Computed values

Within EAM (force field), Ti2CuAl2 intermetallic (space group Fmm2) is found to have an average volume per atom of 16.3 A^3/atom.
Within HSE06+D3, the aluminum indium gallium selenide Al3In2GaSe6 (space group Cm) is found to have an average volume per atom of 26.8 A^3/atom.
MnFe2Co3Ni4 intermetallic (space group Pmm2) was studied in MEAM (force field), where its average volume per atom equals 11.3 A^3/atom.
Within DFT-PBEsol, Mg6Si2SO (space group C2/m) is found to have an average volume per atom of 17.7 A^3/atom.
Within MACE-MPA-0+D3(BJ) (machine-learned potential), Rb6BiAsS8 (space group P-43m) is found to have an average volume per atom of 31.8 A^3/atom.
ordered Sn0.25Ge0.75 (space group Cmcm) was studied in MACE-MPA-0 (machine-learned potential), where its average volume per atom equals 26.0 A^3/atom.
Within DFT-r2SCAN, the hafnium tantalum tungsten carbide HfTa2WC4 (space group P2/m) is found to have an average volume per atom of 11.2 A^3/atom.
the lead zirconium tin oxide Pb3Zr2SnO9 (space group Cm) was studied in LAK, where its average volume per atom equals 14.8 A^3/atom.
Within SevenNet-l3i5 (machine-learned potential), SbP5 (space group P21/m) is found to have an average volume per atom of 22.2 A^3/atom.
Within DFT-PBEsol, MoIr2Co intermetallic (space group Ama2) is found to have an average volume per atom of 13.3 A^3/atom.
the titanium tin selenide TiSnSe4 (space group P2/c) was studied in DFT (LDA), where its average volume per atom equals 22.7 A^3/atom.
In experiments on NbSn2 (Fddd), the volume is 22.12 Å³/atom (diffraction). Within r2SCAN+D3(BJ)-ATM, NbSn2 intermetallic (space group I4/mmm) is found to have an average volume per atom of 20.5 A^3/atom.
Within TM, barium metatantalate (space group P-31m) is found to have an average volume per atom of 15.6 A^3/atom.
Y2Ag2MgGa2 (space group C2/m) was studied in DFT-HSE06, where its average volume per atom equals 21.4 A^3/atom.
W2V2S5Te3 (space group Pm) was studied in rev-vdW-DF2, where its average volume per atom equals 20.7 A^3/atom.
SrCaMgPBi (space group Cmc21) was studied in SevenNet-l3i5 (machine-learned potential), where its average volume per atom equals 29.2 A^3/atom.
the iron silicide Fe8Si (space group I4/mmm) was studied in DFT-r2SCAN (remark: doubtful: it relaxed to a cell whose proportions differ from the given one's by over 8%), where its average volume per atom equals 11.8 A^3/atom.
TaW2Sn (space group Ama2) was studied in DFT-r2SCAN, where its average volume per atom equals 17.2 A^3/atom.
Within HSE12s, ZrScCo4Al2 intermetallic (space group P4/mmm) (remark: doubtful) is found to have an average volume per atom of 15.6 A^3/atom.
Sc2AsSb (space group C2/m) was studied in rev-vdW-DF2, where its average volume per atom equals 22.9 A^3/atom.
Within r2SCAN+rVV10, LaRuCoB2 (space group I-4m2) is found to have an average volume per atom of 14.4 A^3/atom.
Within DFT-PBEsol, VCuAl intermetallic (space group P4/nmm) is found to have an average volume per atom of 13.1 A^3/atom.
Within DFT-HSE06, the barium strontium tin oxide BaSr3Sn2O8 (space group Amm2) is found to have an average volume per atom of 15.2 A^3/atom.
When SmCuSi (P63/mmc) is measured, the volume is 19.39 Å³/atom (diffraction). the samarium copper silicide SmCuSi (space group P63/mmc) was studied in DFT-r2SCAN, where its average volume per atom equals 20.6 A^3/atom.